| crystal | symmetry | case | method | remark | result | expt. |
|---|---|---|---|---|---|---|
| SnC2N2Se2 | No. 2 | - | rev-vdW-DF2 | - | electron effective mass 1.18 m_e | - |
| CsSbN2 | No. 227 | - | PET-OMat-S (machine-learned potential) | - | shear modulus (Hill average) 30.08 GPa; Young's modulus (Hill average) 78.37 GPa; elastic constant C11 85.13 GPa; elastic constant C12 56.80 GPa; elastic constant C44 49.52 GPa; Poisson's ratio (Hill average) 0.303 | - |
| TiMnIrGe | No. 216 | - | r2SCAN meta-GGA | - | hole mass (harmonic mean over directions) 0.340 m_e; shear modulus (Hill average) 118.0 GPa; Young's modulus (Hill average) 304.1 GPa; elastic constant C11 395.4 GPa; elastic constant C12 161.4 GPa | - |
| Nb3Cr3Ge2 | R32 | - | r2SCAN meta-GGA | - | density of states within about 0.2 eV of the Fermi level 0.480 states/eV per atom | - |
| CsRbBr2I4 | R-3m | - | MS0 | - | hole mass (harmonic mean over directions) 1.580 m_e | - |
| RbMnBiCl6 | No. 149 | - | DFT (PBEsol) | - | lowest optical phonon at the zone centre (negative if imaginary) 30.75 cm⁻¹ | - |
| V5MnNi4 | No. 123 | - | r2SCAN meta-GGA | doubtful | density 7.572 g/cm³; mean distance to the nearest neighbour 2.516 Å; lattice constant a 2.516 Å; lattice constant c 18.85 Å; mean distance from the Ni site to its 8 nearest neighbours 2.538 Å | - |
| ordered GaTe0.5Se0.5 | No. 187 | P-6m2 order with 0% unlike pairs | rev-vdW-DF2 | - | volume 28 Å³/atom | - |
| AsSb5 | No. 8 | -1.6% biaxial strain in the (001) plane | r2SCAN+D3(BJ) | - | longest distance from As to its first shell of neighbours 2.698 Å; strain normal to the (001) plane 2.150 % | - |
| TiTa2NiAl8 | Fmmm | Fmmm order with 80% unlike pairs | PET-OMat-S (machine-learned potential) | - | formation energy -0.3 eV/atom | - |
| CsUO3Br | No. 11 | - | r2SCAN meta-GGA | without LO-TO splitting | highest zone-center phonon 840 cm-1 | - |
| TlI-type SnS | - | - | SCAN | - | onset of strong absorption (10 per μm) 1.429 eV; reflectance at 589 nm 50.22 %; refractive index at 589 nm 5.212; extinction coefficient at 589 nm 1.815; refractive index at 193 nm 1.256; extinction coefficient at 193 nm 2.132 | SnS (orthorhombic): refractive index = 3.6 (single crystal, infrared, extrapolated to zero wavelength, excluding lattice and free-carrier parts, infrared reflection) |
| AgPbI3 | No. 63 | - | r2SCAN meta-GGA | - | formation energy -0.6 eV/atom | - |
| Al2PAs | R-3m | - | r2SCAN meta-GGA | - | volume 22 Å³/atom | - |
| CrPt7 | No. 139 | +3% uniaxial strain along [001] | PBEsol+DMFT | - | largest lasting moment of a d shell in the paramagnet 3.433 μB; largest instantaneous moment of a d shell 3.695 μB | - |
| CuNb13O33 | C2/m | +4.5% biaxial strain in the (100) plane | r2SCAN meta-GGA | - | theoretical band gap 1.1 eV | - |
| C7H5Br2NO2 | P-1 | - | rVV10 | doubtful | electron effective mass 5.51 m_e | - |
| Ga4N2AsSb | No. 25 | - | HSE06 hybrid DFT | - | lowest optical phonon at the zone centre (negative if imaginary) -110.5 cm⁻¹ | - |
| NaLaNiCuAs2 | No. 187 | -0.8% biaxial strain in the (0001) plane | HSE06 hybrid DFT | - | volume 20 Å³/atom | - |
| TlCrF6 | No. 148 | +0.75% biaxial strain in the (0001) plane | r2SCAN+rVV10 | - | volume 13 Å³/atom | - |
| BiGaN2 | P3m1 | at 3 GPa | DFT (PBEsol) | - | volume 15 Å³/atom | - |
| coesite (SiO2) | C2/c | - | GW (G₀W₀@r2SCAN) | - | theoretical smallest direct gap 9.145 eV | SiO2 (P42/mnm): optical gap = 8.75 eV (single crystal, 290 K, optical absorption threshold) |
| KLuO2 | P63/mmc | at 5 GPa | HSE06 hybrid DFT | - | volume 15 Å³/atom | - |
| Sc2O3 | Pbca | +2.4% biaxial strain in the (100) plane | GW (G₀W₀@r2SCAN) | - | theoretical band gap 6.2 eV | unstrained Sc2O3 (Ia-3): band gap = 6.0 eV (approximate) |
| TaCo4Cu | No. 216 | +4.5% biaxial strain in the (001) plane, other dimensions held | BEEF-vdW | doubtful | magnetic moment 0.7 μB/atom | - |
| NbCo3NiAg | No. 160 | at 4 GPa | DFT (PBEsol) | - | volume 12 Å³/atom | - |
| ordered In0.2Ga0.8P0.8Sb0.2 | No. 160 | - | PET-OMAD-S (machine-learned potential) | without LO-TO splitting | highest zone-center phonon 361 cm-1 | - |
| Ba3Mn2S6 | I4/mmm | no spin | BEEF-vdW | doubtful: it includes the strain energy of another functional's geometry | energy relative to the ferromagnetic start 1504 meV per Mn atom | - |
| ErTi2Ga4 | No. 139 | +0.5% biaxial strain in the (001) plane | DFT (PBEsol) | - | magnetic moment 0.4 μB/atom | unstrained ErTi2Ga4 (I4/mmm): saturation moment per atom = 1.286 μB (magnetisation) |
| Sr3Mn2FeO9 | No. 156 | - | DFT (PBEsol) | - | density of states within about 0.4 eV of the Fermi level 0.297 states/eV per atom; spin polarisation near the Fermi level 33.62 %; largest spin moment on one atom 2.856 μB | - |
| BaNiTe2O8 | No. 148 | - | MS0 | - | volume 15 Å³/atom | - |
| VNb5Sn2 | No. 115 | - | r2SCAN meta-GGA | doubtful: the cell's symmetry or starting geometry may have kept it from a lower structure | lattice constant a 5.244 Å; lattice constant c 5.268 Å | - |